- wurtzite magnesium telluride(11-20) surface (space group P6_3mc, hexagonal), 9.2-Å-thick slab: DFT-PBE valence band maximum below the vacuum level 5.90 eV
- hexagonal diamond silicon(11-20) surface, 7.7 Å slab, dangling bonds saturated with H: DFT-PBE valence band maximum below the vacuum level 4.93 eV
- β-lead fluoride(111) surface, 13.8-Å-thick slab: DFT (LDA) valence band maximum below the vacuum level 7.00 eV
- ferroelectric lithium tantalate(11-20) surface, 7.7-Å-thick slab: PBE0@PBE valence band maximum below the vacuum level 8.60 eV
- WSSe (space group P-3m1, trigonal), two-dimensional structure, layer count 1: HSE06@PBE (remark: doubtful) valence band maximum below the vacuum level 6.01 eV
- ScInN2 (space group P4/mmm), (110) surface, 9.2 Å film: HSE03 valence band maximum below the vacuum level 4.19 eV
- TiSn2S6, sheet: DFT-HSE06 (remark: doubtful: the step to a band edge, which was taken from another method's bands, may not hold here) valence band maximum below the vacuum level 7.02 eV
- HfSiSe (space group P4/nmm), (100) surface, 7.2 Å film: DFT (LDA) valence band maximum below the vacuum level 4.88 eV
- RbO (space group Immm), (100) surface, 8.3 Å film: DFT-PBE valence band maximum below the vacuum level 1.86 eV
- chalcopyrite CuInS2 (space group I-42d), (110) surface, 3.9 Å film: DFT-PBEsol valence band maximum below the vacuum level 5.42 eV [observed: CuInS2 (I-42d): ionisation energy 5.05 eV]
- zirconia(100) surface (space group P4_2/nmc, tetragonal), 7.2-Å-thick slab: RPBE valence band maximum below the vacuum level 5.86 eV
- ordered GaSe0.5S0.5 (space group P6_3mc, hexagonal), two-dimensional structure, 3-layer slab: PBE+D3(BJ) (remark: doubtful) valence band maximum below the vacuum level 5.91 eV
- tetradymite-type Bi2SeTe2, two-dimensional structure, 2-layer slab: DFT-r2SCAN valence band maximum below the vacuum level 5.37 eV
- Sc2GaN3 (space group Immm), (010) surface, 8.9 Å film: DFT-PBE valence band maximum below the vacuum level 4.11 eV
- ordered Sn0.5Ge0.5(0001) surface (space group R-3m, rhombohedral), 7.1 Å slab, dangling bonds saturated with H: PBE+D3 valence band maximum below the vacuum level 4.59 eV
- Ge2SSe (space group P21/m), sheet, 2 layers: HSE06@PBE valence band maximum below the vacuum level 4.98 eV [observed: Ge2SSe (alloy, Pnma): ionisation energy 5.6 eV (XPS)]